With r2SCAN meta-GGA, we obtain for Cs2C(CN) (space group I4/mmm) an atomic volume of 31 Å3/atom. Calculations on KAg2VS4 (space group I-42m) with HSE06 hybrid DFT yield a calculated band gap E<sub>g</sub> of 0.4 eV. Calculations on CeRhSi (space group P213) with r2SCAN meta-GGA yield a largest atom-resolved magnetic moment of 0.94 Bohr magnetons, a magnetization of 0.00 T, a magnitude of the spin polarisation P at the Fermi energy of 0.0 % and an energy advantage of parallel spin alignment over the best alternative arrangement of -2 meV per magnetic atom. With r2SCAN meta-GGA, we obtain for uranium monosilicide (USi) (space group Cmcm, no. 63) (ISPIN = 1) a formation energy per atom of -0.1 eV per atom. Measurements on USi (phase not stated) find a formation enthalpy of -19.2 kcal/mol (298 K). With HSE06 hybrid DFT, we obtain for orthorhombic germanium monosulfide (space group Pnma, no. 62) a calculated lowest direct bandgap of 1.76 eV. Experimentally, it has a smallest direct gap of 1.6 eV (single crystal, room-temperature absorption). With r2SCAN+U, we obtain for koechlinite (Bi<sub>2</sub>MoO<sub>6</sub>) a density of 8.07 g/cm^3 and a ΔE vs. competing phases of -20 meV/atom. As measured, it has a density of 8.26 g/cm³ (γ, koechlinite, pycnometry). Calculations on ScCoSn (space group Imm2, no. 44) with r2SCAN meta-GGA yield an atomic volume of 19 Å3/atom. Calculations on zinc phosphorus triselenide (Zn<sub>2</sub>P<sub>2</sub>Se<sub>6</sub>) (space group R-3, no. 148) (gap: HSE06, wavelength: 589, thickness: 500) with r2SCAN+rVV10 with independent particles and HSE06's gap, where absorption reaches 1 per μm (remark: by direct transitions alone, 0.51 eV above the indirect gap) yield a photon energy at which the absorption coefficient reaches 1 μm⁻¹ of 2.73 eV.